First-principles data

crystal; space group; case; functional; volume [Å³ per atom]; observed
hexagonal Hf2N2Te; P63/mmc; -; r2SCAN; 16.3; -
hexagonal LiNbB4; P6/mmm; -; r2SCAN; 9.3; -
trigonal K3Sb3O8; P-3m1; -; r2SCAN; 17.2; -
cubic TlAgTe; F-43m; -; PBEsol; 27.6; TlAgTe (Pnma): volume 27.44 Å³/atom (diffraction)
triclinic Mn4F13; P1; -; r2SCAN+rVV10; 12.4; -
monoclinic Fe2SnI8; C2/m; -; r2SCAN+rVV10; 40.3; -
tetragonal GaAlTe5; I-4; -; r2SCAN+rVV10; 31.7; -
orthorhombic La3V4O12; Pmmm; -; PBE; 12.0; -
R8 silicon; -; -; r2SCAN; 18.2; Si (Fd-3m): volume 20.02 Å³/atom (298 K, diffraction)
triclinic CsCO2N4; P-1; -; r2SCAN; 15.3; volume 15.01 Å³/atom (153 K, diffraction)
orthorhombic Ta2NbO6; Immm; -; r2SCAN; 13.2; -
tetragonal SrAu2O4; I41/a; -; PBE; 14.5; volume 13.88 Å³/atom (diffraction)
AgNbMoO6; Pnma; -; r2SCAN+rVV10; 13.4; -
Pb2YAgSe4; C2/m; -; r2SCAN; 27.1; -
tetragonal Ta5WB4; P4/m; -; PBE; 12.5; -
hexagonal Y3Mg3NiSi2; P-62m; -; r2SCAN; 21.0; -
tetragonal LuBiV2O8; I-4m2; -; r2SCAN+rVV10; 13.4; -
hexagonal NbAuAl; P-6m2; -; r2SCAN; 16.9; -
tetragonal Si7B; I-42m; -; PBE; 18.2; -
tetragonal NaAlPo2; I4/mcm; -; HSEsol; 30.4; -
rhombohedral KCrSe2; R-3m; -; r2SCAN; 23.5; -
orthorhombic FeTa3O2; Cmcm; ISPIN = 1; PBE; 12.4; -
rhombohedral Ba5H8Cl2; R3m; -; r2SCAN+rVV10; 20.5; -
rhombohedral (C3N3Cl3)(Cl2)3; R3; -; PBE+D3; 26.0; -